At the rev-vdW-DF2 level, graphite (carbon) (P63/mmc, #194) (pressurized to 4 GPa) shows a volume of 8.1 Å³/atom. In the lab, C (P63/mmc) at ambient pressure shows a volume of 8.82 Å³/atom (diffraction).
According to r2SCAN meta-GGA, Cu2BaSe2 (I4/mmm, #139) ((001) biaxial strain, ε = -1.5%) has a volume of 21.2 Å³/atom. Experiment gives unstrained Cu2BaSe2 (I4/mmm) a volume of 21.52 Å³/atom (diffraction).
At the DFT (PBE) level, Sn2NiAg (P-3m1, #164) shows a volume of 20.4 Å³/atom.
According to DFT (PBEsol), TaZrC2 (R-3m, #166) has a volume of 11.8 Å³/atom.